First-principles data

| formula | symmetry | system | functional | remark | result | expt. |
|---|---|---|---|---|---|---|
| Pb2SSe | Pmn2_1, orthorhombic | (100) face, 8.6 Å film | DFT-LDA | - | IP 4.75 eV | - |
| GeN8Si5 | Cc, monoclinic | gallium-for-silicon substitution (GaSi) (site 2 of 5), 1 in 10 | PW91 | doubtful: the moment doesn't fit the electron count, so bands are partly filled on this k-mesh | computed largest energy gap near the Fermi level 4.249 eV; computed energy separation between the highest filled and lowest empty states 0.000 eV | - |
| beta-tin nitride | - | - | PBE+D3(BJ) | - | wavenumber of the lowest-lying optical phonon at the Brillouin zone centre (negative if imaginary) -97.30 cm^-1 | - |
| tantalum arsenide (TaAs) | I4_1md, tetragonal | (110) face, 4.9 Å film | DFT (PBEsol) | - | mean NN distance 2.581 Å; slab thickness between the outermost nuclei 4.021 Å; minimum interatomic distance 2.556 Å | - |
| Cd2SeTe | R3m, rhombohedral | (11-20) face, 8.9 Å film | DFT (PBE) | doubtful: it includes the strain energy of another functional's geometry | γ_surf 0.19 J/m² | - |
| CoNiSi2 | P2_1, monoclinic | (100) face, 8.9 Å film | DFT (PBE) | - | γ_surf 1.93 J/m² | - |
| C3NbTa2 | P-62m, hexagonal | (10-11) face, 10.0 Å film | optB88-vdW | doubtful: it includes the strain energy of another functional's geometry | γ_surf 2.39 J/m² | - |
| MoS2Te2W | P-6m2, hexagonal | under -1.6% of biaxial strain in the (0001) plane (on the ordered crystal's own axes) | HSE06 hybrid DFT | - | computed energy separation between the highest filled and lowest empty states 0.000 eV | - |
| SeTe2 | C2, monoclinic | - | rVV10 | - | average volume per atom 32.2 Å3/atom | - |
| sapphire (alumina) | - | hydrogen-for-oxygen substitution (HO), 1 in 24 | DFT (PBE) | - | net μ_spin per cell 1 Bohr magnetons; highest spin moment of any atom 0.089 Bohr magnetons | - |
| CdSn5O6 | Pmm2 | - | r2SCAN+D3(BJ) | - | density of states within about 0.4 eV of the Fermi energy 0.108 states/eV per atom | - |
| Co2NiSi6 | P-3m1, trigonal | indium-for-silicon substitution (InSi) (next to 1 Co and 3 Ni), 4.17% In | PW91 | - | density of states within about 0.4 eV of the Fermi energy 0.268 states/eV per atom | - |
| zirconium titanate (ZrTiO4) | Pmma, orthorhombic | (100) face, 3.9 Å film | DFT (PBEsol) | - | computed energy gap 2.90 eV | bulk ZrTiO4 (alloy, Pbcn): band gap 3.65 eV (diffuse reflectance at room temperature) |
| Sb4Se2STe3 | P1 | - | PET-OMAD-S+D3(BJ) (machine-learned potential) | - | average volume per atom 26.8 Å3/atom | - |
| Al5As6Ga | P3m1, trigonal | cadmium-for-gallium substitution (CdGa), 1 in 4 | DFT (PBEsol) | - | energy of substitution 1.13 eV | - |
| CdHgSeTe | R3m, rhombohedral | - | PET-MAD-S 1.6 (machine-learned potential) | - | average volume per atom 32.3 Å3/atom | - |
| 3R-silver indium oxide | - | neutral vacant silver site (VAg), 28-atom cell | DFT (PBE) | - | mean outward NN displacement Δr around the defect 0.041 Å; maximum host-atom displacement 0.054 Å | - |
| Al2Pd | Fm-3m, cubic | (111) face, 6.9 Å film | DFT (PBE) | - | work function Φ 4.21 eV | - |
| NbS4W | Cm, monoclinic | 2D slab, 1 layer | DFT-LDA | - | work function Φ 6.13 eV | - |
| AlN4Sc2Y | C2/m, monoclinic | (010) face, 6.4 Å film | DFT (PBE) | - | mean NN distance 2.007 Å; slab thickness between the outermost nuclei 5.174 Å; minimum interatomic distance 1.878 Å | - |
| MoW2 | P-3m1, trigonal | (10-10) face, 11.6 Å film | DFT (PBEsol) | - | work function Φ 4.39 eV | - |
| rubidium nickel chloride (RbNiCl3) | P6_3/mmc, hexagonal | - | r2SCAN meta-GGA | - | highest spin moment of any atom 1.579 Bohr magnetons | ordered moment 1.5 μB (hexagonal, for Ni, 4.2 K) |
| GaInS2 | - | 2D slab | SCAN | doubtful | IP 6.70 eV | - |
| Pb3ICl5 | - | sheet | HSEsol | doubtful | IP 7.61 eV | - |
| AlPd4Zn | Pmn2_1, orthorhombic | (100) face, 4.1 Å film | DFT (PBEsol) | - | γ_surf 1.74 J/m² | - |
| HfMoN2O2 | C2/m, monoclinic | (110) face, 3.7 Å film | HSE06@PBE | doubtful: the cells may differ in a second way, such as a distortion that only some of them made, so their differences needn't come from the stated change | computed minimum direct band gap 2.967 eV | - |
| Al2GaNi2 | P3m1, trigonal | - | SevenNet-0 (machine-learned potential) | - | wavenumber of the lowest-lying optical phonon at the Brillouin zone centre (negative if imaginary) 114.5 cm^-1 | - |
| Mo3S8W | Pmm2, orthorhombic | iron-for-molybdenum substitution (FeMo) (site 3 of 3), 1 in 6 | PBE+D3(BJ) | - | computed energy separation between the highest filled and lowest empty states 0.030 eV | - |
| hcp Ru | P63/mmc | (10-10) surface, 4.6 Å film | DFT-LDA | - | work function Φ 5.22 eV | work function 4.6 eV (single crystal, (10-10) face, recommended from several methods) |
| N3NbTa2 | P-6, hexagonal | neutral vacant tantalum site (VTa) (6-fold site), 36-atom cell | DFT (PBEsol) | - | mean outward NN displacement Δr around the defect 0.069 Å; maximum host-atom displacement 0.105 Å | - |
| Cd5MgS3Te3 | Pm, monoclinic | - | PBEsol+D3(BJ) | - | computed largest energy gap near the Fermi level 0.503 eV; computed energy separation between the highest filled and lowest empty states 0.503 eV | - |
| MnCrAl2O4Cl4 | Fmm2 | sheet, 1 layer | HSE06 hybrid DFT | - | magnetization M 0.58 μ_B/atom | - |